- hafnium zirconium titanium oxide HfZr$_{2}$TiO$_{8}$ [Amm2]: DFT (r2SCAN) lattice constant a 3.547 Å, lattice constant b 7.070 Å, lattice constant c 10.45 Å, density 6.800 g/cm³, mean distance to the nearest neighbour 2.000 Å
- Fe-Co-Ni compound Fe$_{2}$CoNi [Pmmm], (100) plane strained biaxially by +3%, remaining dimensions unchanged: DFT (PBEsol) calculated band gap 0.00 eV
- Ir-Sn compound IrSn$_{2}$ [Fm$\bar{3}$m]: SevenNet-l3i5 (machine-learned potential) volume 22.2 Å³/atom [measured: volume 21.22 Å³/atom (diffraction)]
- SnGeO$_{4}$ [F$\bar{4}$3m]: PBE+U (remark: doubtful) hole mass (harmonic mean over directions) 2.646 m_e